Simulation summary

## LuLaSe₃ in C2/m
GGA-PBEsol results
electron effective mass: 0.36 m_e

## NbMo3C2N2 in Pmm2
GGA-PBE results
density of states within about 0.2 eV of the Fermi level: 0.217 states/eV per atom

## CoCu in P-6m2
GGA-PBE results
magnetic moment: 0.79 μB/atom

## PdCo₆ in C2/m
GGA-PBEsol results
magnetic moment: 1.46 μB/atom

## Mg₅S₄Te in I4̄m2
PET-OMat-S (machine-learned potential) results
volume: 25.1 Å³/atom

## δ-WN in P6̄m2
r2SCAN+rVV10 results
volume: 10.1 Å³/atom
measured: volume = 10.23 Å³/atom (diffraction)

## TiKS₂ in R3̄m
GGA-PBE results
remark: doubtful
spin polarisation near the Fermi level: 60.66 %

## CdZn2Te3 in I-4m2, +4.5% shear strain between [001] and [110]
GGA-PBE results
computed smallest direct gap: 0.724 eV

## AlScCu₂O₄ in P2/m
GGA-PBEsol results
lowest optical phonon at the zone centre (negative if imaginary): 56.09 cm⁻¹
mean electronic relative permittivity: 6.006
long-wavelength refractive index (mean over directions): 2.451

## Zr₂SSe₂Te, nanosheet
r²SCAN results
work function: 5.13 eV

## AlBN₂ in P3m1
AM05 results
electron effective mass: 0.49 m_e

## CrMo₂Ta₃N₆ in C2/m, -2.25% biaxial strain in the (001) plane, other dimensions held
GGA-PBE results
density of states within about 0.4 eV of the Fermi level: 0.362 states/eV per atom
energy relative to the unstrained cell: 26.41 meV/atom
mean in-plane stress, positive in tension: -18.79 GPa

## GaSrLiP₂ in I4̄m2, +2% uniaxial strain along [110]
GGA-PBEsol results
lattice constant a: 3.915 Å
lattice constant c: 12.67 Å
density: 3.872 g/cm³
mean distance to the nearest neighbour: 2.603 Å
shortest distance from Sr to its first shell of neighbours: 3.212 Å
longest distance from Sr to its first shell of neighbours: 3.277 Å

## WNBr in Cmmm
GGA-PBE results
density of states within about 0.2 eV of the Fermi level: 0.668 states/eV per atom

## LiInS in P4/mmm
GGA-PBE results
formation energy: -0.57 eV/atom

## Ni₇Co₂Fe₃ in Pmmm, -3% biaxial strain in the (001) plane
GGA-PBE results
lattice constant a: 3.406 Å
lattice constant b: 3.487 Å
lattice constant c: 10.89 Å
density: 8.942 g/cm³
mean distance to the nearest neighbour: 2.437 Å
shortest distance from Fe to its first shell of neighbours: 2.437 Å

## AlLaSc₂O₆ in R3
GGA-PBE results
bulk modulus: 154 GPa

## Ga₂In₂S₃Se in P3m1
PBE+D3(BJ) results
formation energy: -0.59 eV/atom

## Bi3Ta2N3O4 in I-4m2
PW91 results
density of states within about 0.4 eV of the Fermi level: 0.190 states/eV per atom

## CsLiCoF4 in P4/mmm, at 4.5 GPa
GGA-PBE results
largest spin moment on one atom: 2.405 μB

## SnTiPb₂O₆ in P4mm
SCAN results
hole mass (harmonic mean over directions): 0.684 m_e

## GeGa₂Se₄ in R3̄m
rev-vdW-DF2 results
density: 5.643 g/cm³
mean distance to the nearest neighbour: 2.615 Å
lattice constant a: 3.802 Å
lattice constant c: 37.23 Å
mean distance from the Se site to its first shell of neighbours: 2.699 Å

## Au5Sn in R32, -0.75% biaxial strain in the (0001) plane
GGA-PBEsol results
computed band gap: 0.00 eV
measured: unstrained Au5Sn (R32): band gap = 0 eV (a metal, no gap)

## Cs2CdSnBr2Cl4 in I4/mmm
r²SCAN results
electron effective mass: 0.30 m_e